First-principles data

| formula | space group | case | measured | method | result |
|---|---|---|---|---|---|
| Hf4AlC2Te | P-6m2 | - | - | r2SCAN meta-GGA | lattice constant a 3.389 Å; lattice constant c 13.72 Å |
| Ga7N2P3As2 | P1 | O_N center (site 2 of 2), 1 in 4 | - | r2SCAN meta-GGA | lattice constant a 3.798 Å; lattice constant b 6.427 Å; lattice constant c 11.01 Å; change in volume per atom 1.729 % |
| 6R-TaSe2 | R3m | Ge substituting for Se (site 1 of 4), 1 in 16 | - | r²SCAN+D3(BJ) | lattice constant a 3.465 Å; lattice constant c 37.57 Å; mean distance from the doped site to its 3 nearest neighbours 2.586 Å; change in volume per atom -0.830 % |
| Ti2Pt2Pd | P4/mbm | Ir_Pt center, 1 in 12 | - | r2SCAN meta-GGA | lattice constant a 7.329 Å; lattice constant c 2.968 Å; mean distance from the doped site to its 11 nearest neighbours 2.724 Å; change in volume per atom -0.315 % |
| RbSnCl3 (rubidium trichlorostannate) | R-3 | - | - | r2SCAN meta-GGA | lattice constant a 8.180 Å; lattice constant c 19.38 Å |
| Pt2B | P63/mmc | Se_B center, 1 in 8 | - | r2SCAN meta-GGA | lattice constant a 3.041 Å; lattice constant c 10.11 Å; mean distance from the doped site to its 6 nearest neighbours 2.395 Å; change in volume per atom 5.551 % |
| SnPtSe4 | C2/m | As_Se center (next to 2 Pt and 1 Sn), 1 in 24 | - | r²SCAN+D3(BJ) | lattice constant a 11.62 Å; lattice constant b 3.791 Å; lattice constant c 6.526 Å; mean distance from the doped site to its 3 nearest neighbours 2.550 Å; change in volume per atom -0.867 % |
| ZnTeMoO6 | P21212 | - | a = 5.044, b = 5.264, c = 8.919 Å (293 K, diffraction, on the paper's own axes) | r²SCAN+D3(BJ) | lattice constant a 5.019 Å; lattice constant b 5.246 Å; lattice constant c 8.836 Å |
| La2GeMoO8 | I-4 | - | - | r2SCAN meta-GGA | lattice constant a 5.292 Å; lattice constant c 11.70 Å |
| CaCdO2 | P4/mmm | - | - | r2SCAN meta-GGA | lattice constant a 4.281 Å; lattice constant c 3.166 Å; density 5.281 g/cm³; mean distance to the nearest neighbour 2.271 Å; mean distance from Cd to its 4 nearest neighbours 2.140 Å |
| Al6As5Sb | P-4m2 | - | - | r2SCAN meta-GGA | lattice constant a 4.075 Å; lattice constant c 17.27 Å |
| BaLaCuTe3 | Pnma | Se_Te center (site 2 of 3), 4.17% Se | - | HSE06 hybrid DFT | lattice constant a 11.89 Å; lattice constant b 4.541 Å; lattice constant c 14.92 Å; mean distance from the doped site to its 2 nearest neighbours 2.606 Å; change in volume per atom -1.033 % |
| ScTiPd2 | P4/mmm | - | - | r2SCAN meta-GGA | lattice constant a 3.170 Å; lattice constant c 6.726 Å |
| Sr2ZnPBi | Cmc21 | Te_P center, 16.7% Te | - | r2SCAN meta-GGA | lattice constant a 4.561 Å; lattice constant b 16.50 Å; lattice constant c 8.000 Å; mean distance from the doped site to its 2 nearest neighbours 2.991 Å; change in volume per atom 3.082 % |
| Cd2Hg2ZnSe5 | I-4m2 | - | - | HSE06 hybrid DFT | lattice constant a 4.282 Å; lattice constant c 30.48 Å |
| rock-salt scandium(III) nitride | - | Hf_Sc center, 12.5% Hf | - | r2SCAN meta-GGA | lattice constant a 4.506 Å; mean distance from the doped site to its 6 nearest neighbours 2.224 Å; change in volume per atom -0.255 % |
| ZrAgCu | P-6m2 | - | - | r2SCAN meta-GGA | lattice constant a 4.543 Å; lattice constant c 2.827 Å |
| A15 Cr3Ge | - | Ag_Cr center, 1 in 24 | - | DFT (PBEsol) | lattice constant a 4.558 Å; mean distance from the doped site to its 14 nearest neighbours 2.703 Å; change in volume per atom 1.957 % |
| Sr2CaAg2Al7 | C2/m | - | - | r2SCAN meta-GGA | lattice constant a 9.900 Å; lattice constant b 5.711 Å; lattice constant c 9.647 Å |
| Sc5Sn3 | P63/mcm | - | a = 8.35, c = 6.055 Å (diffraction) | r2SCAN meta-GGA | lattice constant a 8.424 Å; lattice constant c 6.095 Å |
| InGa2Al3P6 | P1 | B substituting for Ga, 1 in 6 | - | r2SCAN meta-GGA | lattice constant a 5.495 Å; lattice constant b 6.703 Å; lattice constant c 7.753 Å; mean distance from the doped site to its 4 nearest neighbours 2.058 Å; change in volume per atom -2.799 % |
| AuAl | I4/mcm | Si_Al center, 1 in 16 | - | r2SCAN meta-GGA | lattice constant a 8.722 Å; lattice constant c 4.785 Å; mean distance from the doped site to its 6 nearest neighbours 2.563 Å; change in volume per atom -0.668 % |
| ZrCu4Al8 | C2/m | - | - | r2SCAN meta-GGA | lattice constant a 10.01 Å; lattice constant b 8.613 Å; lattice constant c 5.050 Å |
| HfTaW2Si2 | Fmm2 | - | - | r2SCAN meta-GGA | lattice constant a 5.057 Å; lattice constant b 8.725 Å; lattice constant c 8.492 Å; density 13.89 g/cm³; mean distance to the nearest neighbour 2.580 Å; shortest distance between two atoms 2.528 Å |